Cu2ZrCl6 [C2] was studied in the Bethe-Salpeter equation (on r²SCAN's bands), where its binding energy of the lowest singlet exciton by the Bethe-Salpeter equation equals 0.532 eV and its height of the lowest singlet exciton above the lowest triplet equals 41.4 meV.
Within r2SCAN, RhFeSr2O4 [I4/mmm] is found to have a magnetic moment of 0.62 μB per atom.
Within r²SCAN+rVV10, Al3Th [P6_3/mmc] is found to have a density of 6.17 g/cm³, an energy above competing phases of -35 meV/atom, a cohesive energy of 4.82 eV/atom and a states at Fermi level of 0.55 per eV per atom. In experiments on it, the density is 6.14 g/cm³ (hexagonal, powder, experimental density; X-ray density is identical).
Within r²SCAN+rVV10, BeGe2F6 [C2] is found to have a volume of 14.1 Å³ per atom.
Within r2SCAN, ZnCdMgP2 [P2/m] is found to have an electronic permittivity of 11.30, a lowest optical vibration at Γ of 46 cm⁻¹, a highest vibration at Γ, with the longitudinal shift of 332 cm⁻¹ and a mean frequency of the polar vibrations of 77 cm⁻¹.
Within r2SCAN, ZnLi2O2 [P4_2/nmc] is found to have a volume of 9.6 Å³ per atom.
K2ZnMo2O8·2H2O [P-1] was studied in r²SCAN+rVV10, where its volume equals 12.8 Å³ per atom.
PdSr [Cmcm] was studied in r2SCAN, where its formation energy equals -0.61 eV per atom.
ZrAuGa [P-6m2] was studied in phonons alone in r²SCAN, at 300 K, where its mean free path of electrons at 300 K in r2SCAN equals 15.2 nm.
Sc4Se4S [P-1] was studied in r²SCAN, for the best-conducting or the mean polarisation, where its energy of the lowest plasmon for the best-conducting or the mean polarisation equals 1.52 eV.
rubidium tribromide [Pnnm] was studied in HSE06, where its computed least direct gap equals 3.44 eV.
NbTe4I [C2/c] was studied in r²SCAN+D4, averaged at 300 K, where its mean hole mass equals 0.79 mₑ.
PdRa2H4 [P-3m1] was studied in r2SCAN, where its volume equals 19.8 Å³ per atom.
PbRb3F7 [Cm] was studied in r²SCAN+rVV10, where its largest Brillouin figure n⁷p²/ρv equals 57.6 10⁻⁹ m² s/kg, its change of the mean refractive index with pressure equals 10.01 10⁻³ per GPa, its largest stress-optic coefficient equals 8.65 per TPa and its largest acousto-optic figure of merit for longitudinal sound equals 4.50 10⁻¹⁵ s³/kg.
BePaC [Cmcm] was studied in r2SCAN, where its magnetic moment equals 0.00 μB per atom.
LiNbNiZn [F-43m] was studied in PBE, where its formation energy equals -0.14 eV per atom.
Within r2SCAN, Al2CoFe [P4/mmm] is found to have a largest atomic moment of 2.09 μB, a magnetisation of 0.00 T, a size of the spin polarisation at Fermi level of 0.0 % and a lead of parallel spins over the best other order of -15 meV per magnetic atom.
Within r²SCAN+rVV10, orthorhombic antiperovskite Ba3GeO is found to have a computed band gap of 0.44 eV. When it is measured, the band gap is 0.58 eV (orthorhombic inverse perovskite, ceramic, 300 K, diffuse reflectance).
Within r²SCAN+D4, ScCuCl4 [Cmcm] is found to have a magnetic moment of 0.00 μB per atom.
SnLi [Imma] was studied in r2SCAN, where its computed band gap equals 0.00 eV. When SnLi (phase not stated) is measured, the band gap is 0 eV (metallic, no gap).
Within HSE06, ReRhAs2Te2 [P2_12_12] is found to have a computed band gap of 0.41 eV.
RuNiLiGe [P4/nmm] was studied in r2SCAN, where its root-mean-square Fermi velocity equals 4.62 10⁵ m/s and its ratio of the highest to the lowest plasma frequency equals 1.41.
Within r²SCAN, from the Fermi surface, BaCu2Al [R-3m] is found to have a mean plasma frequency of 5.15 eV.
Within HSE06, BiSrO2Cl [Cmcm] (remark: without LO-TO splitting) is found to have a highest zone-center phonon of 585 cm⁻¹.
zirconium(III) chloride [C2/m] was studied in r²SCAN+D4, where its magnetic moment equals 0.00 μB per atom.
CaV2O6 [C2/m] was studied in G0W0 with spin-orbit coupling, where its computed band gap equals 5.01 eV.
Within r²SCAN+rVV10, tetragonal β-bismuth trioxide is found to have a computed band gap of 1.94 eV. As measured, it has a band gap of 2.58 eV (β, indirect).
Within r²SCAN+rVV10, ZrSeS [P2_1/m] is found to have a computed band gap of 0.86 eV. Experiment gives ZrSeS (alloy, P-3m1) a band gap of 1.32 eV (optical absorption).
Within r²SCAN+rVV10, PbLi3Sb3Te7 [R3] is found to have a hole mass in the heaviest direction of 0.46 mₑ, a holes' distance to the next band at their edge of 0.55 eV, an electrons' least distance to the next band, among the states near their edge of 0.12 eV, a holes' least distance to the next band, among the states near their edge of 0.19 eV and a complexity factor of the electrons of 19.4.
Within r²SCAN+D4, Ga2AlSe3Br2 [P-3m1] is found to have a volume of 27.0 Å³ per atom.
VOs3Rh2 [P-62m] was studied in LDA, where its depth of absorption at 30.4 nm by TDDFT equals 16.0 nm, its depth of absorption at 58.4 nm by TDDFT equals 4.0 nm, its reflectance at 30.4 nm by TDDFT equals 1.19 % and its reflectance at 58.4 nm by TDDFT equals 33.3 %.
InBi2S4I [C2/m] was studied in r²SCAN+rVV10, where its magnetic moment equals 0.00 μB per atom.